First-principles data

We ran SCAN on α-quartz SiO2 (P3121) and found that its calculated energy gap is 6.30 eV. In experiments on SiO2 (P3121), the band gap is 8.9 eV (α-quartz).

When a neutral Pt-on-Ti antisite in half-Heusler TiPtGe (F-43m) (24-atom cell, from the pure elements) is calculated with PET-MAD-S 1.6 (machine-learned potential), the E_form is 3.10 eV.

When the (0001) surface of beta-Sn3N4 (P63/m) (6.9 Å film) is calculated with PBE, the calculated minimum direct band gap is 0.239 eV. In the lab, bulk Sn3N4 (γ, spinel, Fd-3m) shows a band gap of 1.55 eV.

When a neutral Ga-site vacancy (next to 1 Ga and 3 Se) in Ga2TeSe (P6_3mc, hexagonal) (cell size N_atoms = 72) is calculated with r2SCAN+D3(BJ), the average outward breathing displacement of the defect's nearest neighbours is -0.397 Å and the maximum change in position of a host atom is 0.963 Å.

When InGa2As3 (I-4m2, tetragonal) is calculated with PET-MAD-S 1.6 (machine-learned potential), the average volume per atom is 24.6 A^3/atom.

We ran HSE06@PBE on a 2D form of alpha-germanium(II) selenide (layer count 2) and found that its IP is 4.87 eV. In experiments on GeSe (orthorhombic (GeS-type, Pnma)), the ionisation energy is 5.47 eV (photoemission).

When the (110) surface of L10 NiFe (P4/mmm) (10.5 Å film) is calculated with MACE-MPA-0 (machine-learned potential), the γ_surf is 2.58 J m⁻².

We ran r²SCAN on AuCu3Sn4 (C2/m, monoclinic) and found that its electronic density of states near the Fermi level (within about 0.2 eV) is 0.301 states/eV per atom.

When Zn2SeTe (11-20) (R3m, rhombohedral) (8.4 Å thick) is calculated with PET-MAD-S 1.6+D3(BJ) (machine-learned potential), the γ_surf is 0.48 J m⁻².

When fcc indium metal (1 1 0) (9.8 Å thick) is calculated with r2SCAN+D4, the γ_surf is 0.50 J m⁻². Experimentally, In (I4/mmm) has a mean surface energy of 0.674 J/m² (high temperature, near melting point).

When chalcopyrite lithium gallium diselenide (1 1 0) (6.2 Å thick) is calculated with MACE-MPA-0 (machine-learned potential), the γ_surf is 0.39 J m⁻².

When Mo substituting for Fe in bcc Fe (Im-3m) (1 in 32) is calculated with PBEsol (remark: doubtful), the electronic density of states near the Fermi level (within about 0.4 eV) is 0.876 states/eV per atom, the spin polarisation of the electronic states near the Fermi level is 28.92 %, the net magnetic moment of the simulation cell (spin only) is 65.5 μB and the maximum spin magnetic moment on a single atom is 2.326 μB.

We ran HSE06 on the (010) surface of Na2S (Pnma) (6.5 Å film) and found that its EA is 2.08 eV.

When a 2D form of GeSb2Se2Te2 (R3m, rhombohedral) (1L) is calculated with PBE+D2 (remark: doubtful), the IP is 5.74 eV.

We ran PBE on a Si substitutional on As in SrZn2As2 (P-3m1, trigonal) (1/12 substitution) and found that its a-axis lattice constant is 4.251 Å, its cell length c is 7.321 Å, its avg. dopant–NN distance (4 neighbors) is 2.479 Å and its relative change in mean atomic volume is -0.300 %.

When Ga4Sc3AlP8 (Fmm2) is calculated with SCAN (remark: doubtful: it includes the strain energy of another functional's geometry), the enthalpy of formation is -0.70 eV atom⁻¹.